Calculated properties

Task: estimate the MACE-MPA-0 (machine-learned potential) result for NiTaF$_{6}$ in P4/mmm (P4/mmm-ordered, unlike-pair fraction 33%).
Answer: volume 16.6 Å³/atom

Q: What does PET-OMat-S (machine-learned potential) give for Mn2CoPt2Pd3 in Amm2 (at 20 GPa)?
A: The volume is 12.7 Å³/atom.

Task: estimate the GGA-PBEsol result for Ba$_{3}$NiO$_{4}$ in R$\bar{3}$c.
Answer: volume 17.8 Å³/atom

Task: estimate the HSE result for tetragonal zinc phosphide.
Answer: volume 18.6 Å³/atom
Measurements on it find a volume of 18.59 Å³/atom (diffraction).